Simulation summary

CoNi<sub>3</sub>Si<sub>8</sub> [#65], neutral Ni vacancy (V<sub>Ni</sub>) (site 2 of 2), periodic cell with 24 atoms
functional: r2SCAN meta-GGA
mean outward shift of the defect site's first shell of neighbours: -0.058 Å
largest shift of a host atom: 0.192 Å

BaRh<sub>6</sub>Si<sub>4</sub> [#187], Ge replacing Si (Ge<sub>Si</sub>) (9-fold site), substituted fraction x = 1/12
functional: HSE06 hybrid DFT
remark: doubtful: it includes the strain energy of another functional's geometry
substitution energy: 0.9 eV

In<sub>5</sub>Al<sub>2</sub>SiSb<sub>6</sub> [#1], two widely spaced dopants
functional: r2SCAN meta-GGA
lattice constant a: 7.813 Å
lattice constant b: 7.788 Å
lattice constant c: 16.14 Å
shortest distance between the two Si atoms: 7.675 Å

KSrNb2O6F [Immm], neutral O vacancy (site 2 of 4), 44-atom cell, from the pure elements
functional: r2SCAN+rVV10
defect formation energy: 6.3 eV

YB<sub>6</sub> [#221], Se replacing B (Se<sub>B</sub>), substituted fraction x = 1/24
functional: r2SCAN meta-GGA
density of states within about 0.4 eV of the Fermi level: 0.138 states/eV per atom

Ba3UFeSe6 [R-3c], In substituting for Fe, 1 in 4
functional: r2SCAN meta-GGA
remark: not the ground state
density of states within about 0.4 eV of the Fermi level: 0.307 states/eV per atom
spin polarisation near the Fermi level: 75.64 %
net spin moment of the cell: 21 μB
largest spin moment on one atom: 3.467 μB

UOSe [#129], neutral Se vacancy (V<sub>Se</sub>), supercell size: 24 atoms, reference: pure elements
functional: HSE06 hybrid DFT
remark: doubtful: it includes the strain energy of another functional's geometry
defect formation energy: 3.0 eV

NiAs-type TiS
functional: MS0
density of states within about 0.4 eV of the Fermi level: 0.558 states/eV per atom

Ag<sub>4</sub>In<sub>2</sub>SbAsSe<sub>8</sub> [#8]
functional: GGA-PBEsol
calculated band gap: 0.9 eV

HfTa<sub>2</sub>Nb<sub>3</sub>C<sub>6</sub> [#156]
functional: r2SCAN+SOC
density of states within about 0.4 eV of the Fermi level: 0.312 states/eV per atom

MnB2 [P6/mmm]
functional: DFT-LDA
density of states within about 0.4 eV of the Fermi level: 0.304 states/eV per atom
largest spin moment on one atom: 1.965 μB
experimental value: ordered moment = 2.6 μB (powder, for Mn, neutron diffraction)

K<sub>3</sub>TaSeTe<sub>3</sub> [#160], neutral Ta on the Te site (Ta<sub>Te</sub>), supercell size: 32 atoms, reference: pure elements
functional: HSE06 hybrid DFT
defect formation energy: 7.2 eV

Ca<sub>2</sub>Ag<sub>2</sub>BiSb [#26]
functional: r2SCAN meta-GGA
calculated band gap: 0.2 eV

Sr<sub>8</sub>Pd<sub>5</sub>Au [#82]
functional: GGA-PBEsol
bulk modulus: 36 GPa

(110)-oriented Sc<sub>2</sub>ZrZn surface [#123], 9.0 Å thin film
functional: WC
calculated band gap: 0.0 eV

Ba<sub>2</sub>LaTi<sub>2</sub>O<sub>7</sub> [#139], neutral O vacancy (V<sub>O</sub>) (site 2 of 3), supercell size: 24 atoms, reference: pure elements
functional: r2SCAN meta-GGA
defect formation energy: 6.5 eV

Ti<sub>2</sub>Mo<sub>3</sub>Si<sub>4</sub> [#14], Sb replacing Si (Sb<sub>Si</sub>) (next to 4 Mo, 1 Si and 4 Ti), substituted fraction x = 1/16
functional: r2SCAN meta-GGA
substitution energy: 2.0 eV

La5In3 [C2/c], neutral La-on-In antisite (next to 2 In and 8 La), 32-atom cell
functional: optPBE-vdW
density of states within about 0.4 eV of the Fermi level: 1.245 states/eV per atom

MgInBi [#216], neutral Mg interstitial (Mg<sub>i</sub>), supercell size: 24 atoms, reference: pure elements
functional: GGA-PBEsol
remark: doubtful
defect formation energy: 0.1 eV

Na<sub>2</sub>O [#136]
functional: HSE06 hybrid DFT
lattice constant a: 5.206 Å
lattice constant c: 3.643 Å
density: 2.084 g/cm³
mean distance to the nearest neighbour: 2.283 Å
mean distance from Na to its 3 nearest neighbours: 2.292 Å
experimental value: Na2O (Fm-3m): density = 2.36 g/cm³

Pt<sub>2</sub>Ge [#157], Ga replacing Pt (Ga<sub>Pt</sub>) (11-fold site), substituted fraction x = 1/18
functional: PET-MAD-S 1.6 (machine-learned potential)
substitution energy: -0.2 eV

(100)-oriented ordered Si<sub>0.5</sub>Sn<sub>0.5</sub> surface [#58], 12.0-Å-thick slab passivated with hydrogen
functional: MACE-MPA-0 (machine-learned potential)
surface energy relative to the bulk and H2 molecules: 0.439 J/m²

1T-PdSe<sub>2</sub>
functional: rVV10
density of states within about 0.4 eV of the Fermi level: 0.435 states/eV per atom

Ba4V2Se5S3 [P1]
functional: GGA-PBEsol
calculated band gap: 0.0 eV

MnPtSe<sub>4</sub> [#12], Cr replacing Mn (Cr<sub>Mn</sub>), substituted fraction x = 1/6
functional: DFT-LDA
remark: not the ground state; doubtful: the moment doesn't fit the electron count, so bands are partly filled on this k-mesh
net spin moment of the cell: 16.87 μB
largest spin moment on one atom: 2.932 μB

Pd6InSb [P-6m2], neutral Sb-on-Pd antisite (site 2 of 2), 24-atom cell, from the pure elements
functional: MACE-MPA-0 (machine-learned potential)
defect formation energy: 0.2 eV

Chevrel-phase Mo<sub>3</sub>S<sub>4</sub>, Cr replacing Mo (Cr<sub>Mo</sub>), substituted fraction x = 1/12
functional: r2SCAN meta-GGA
substitution energy: 0.5 eV

Mg<sub>2</sub>MnCl<sub>6</sub> [#12]
functional: PBEsol+SOC
largest spin moment on one atom: 4.428 μB
largest orbital moment on one atom, in size: 0.003 μB

Ti<sub>3</sub>Cu<sub>2</sub>AgAl<sub>9</sub> [#146]
functional: OFR2
remark: doubtful: it includes the strain energy of another functional's geometry
energy of mixing from TiCuAl3 and TiAgAl3 in the P3m1 structure: 3.660 meV/atom

B<sub>3</sub>N<sub>2</sub>P [#21], neutral N on the P site (N<sub>P</sub>), supercell size: 24 atoms, reference: pure elements
functional: SCAN+rVV10
remark: doubtful: it includes the strain energy of another functional's geometry
defect formation energy: -2.6 eV

TiMoAl<sub>6</sub> [#123], neutral Ti vacancy (V<sub>Ti</sub>), supercell size: 32 atoms, reference: pure elements
functional: GGA-PBEsol
defect formation energy: 2.9 eV

SrCaTi<sub>2</sub>O<sub>6</sub> [#121]
functional: mBEEF
remark: doubtful: the cell and its end members may not have kept one structure
energy of mixing from CaTiO3 and SrTiO3 in the I4/mcm structure: 8.563 meV/atom